* trigonal platinum zirconium selenide (PtZrSe4) (P-3m1): r2SCAN calculated band gap 0.00 eV
* PbCu2O2 (I41/amd): revPBE calculated band gap 0.72 eV [measured: PbCu2O2 (C2/c): band gap 1.7 eV (powder, optical measurement)]
* trigonal magnesium zinc oxide (MgZnO2) (P3m1): PBEsol calculated band gap 1.54 eV [measured: Mg0.5Zn0.5O (alloy): band gap 4.5 eV (film, metastable solid solution)]
* orthorhombic Al3P2As (Imm2), uniaxial strain ∥ [001]: +2%: HSE06@PBE calculated band gap 2.07 eV
* B3 zinc monoxide: HSE06 calculated band gap 2.38 eV [measured: band gap 3.27 eV (zinc blende)]
* monoclinic hafnium titanium chromium nitride (Hf2TiCrN4) (P2/m): PBEsol calculated band gap 0.00 eV
* rhombohedral La2Ag4InGa intermetallic (R-3m): PW91 calculated band gap 0.00 eV
* tetragonal calcium mercury antimonide (CaHg2Sb2) (I4/mmm): r2SCAN calculated band gap 0.00 eV
* orthorhombic tungsten molybdenum sulfide (WMo3S8) (Imm2), -1.5% equibiaxial strain in (010): optB86b-vdW calculated band gap 0.81 eV
* GaSe, sheet, +1.5% uniaxial strain along a shortest lattice vector: HSE06@PBE calculated band gap 2.64 eV
* Be4SeTe3 (P-4m2): HSE06@PBE calculated band gap 2.54 eV
* rhombohedral Ru4GeSi3 (R3), (0001) in-plane biaxial strain of -4.5%, no out-of-plane cell relaxation: PW91 (remark: doubtful: the gap is so narrow that the bands may be crossed or inverted) calculated band gap 0.05 eV
* tetragonal calcium manganese nitride (Ca2Mn2N) (P4/mmm), +1% equibiaxial strain in (001): r²SCAN+rVV10 calculated band gap 0.00 eV
* TiW3CN3 (P3m1): PBE calculated band gap 0.00 eV
* orthorhombic cadmium mercury zinc selenide (CdHgZnSe3) (Imm2): revTPSS calculated band gap 0.38 eV
* mixed-valence perovskite CsAuCl3: PBE0@PBE calculated band gap 1.96 eV
* Pt5Pd3Si8 (Pm), at 3 GPa: LAK calculated band gap 0.00 eV
* tetragonal hafnium zirconium nitride (HfZr2N3) (I4/mmm): PBEsol calculated band gap 0.00 eV
* hexagonal gallium monophosphide: PBE+D3(BJ) calculated band gap 1.37 eV [measured: GaP (P63mc): band gap 2.19 eV (nanostructure, film, 10 K, photoluminescence excitation)]
* CdZnSeTe (Pmm2), +1% biaxial strain in the (001) plane: LDA calculated band gap 0.53 eV
* monoclinic gold indium antimonide (Au3In2Sb) (C2/m): PBE calculated band gap 0.00 eV
* tetragonal Zn3SiO5 (P4/nmm), -0.5% equibiaxial strain in (001): LDA calculated band gap 1.86 eV
* orthorhombic lanthanum yttrium aluminum oxide (La2YAl3O9) (Cmmm), +3% equibiaxial strain in (001): HSE06@PBE calculated band gap 4.44 eV
* tetragonal barium strontium hafnium oxide (Ba2SrHf3O9) (P4/mmm): RPBE calculated band gap 3.68 eV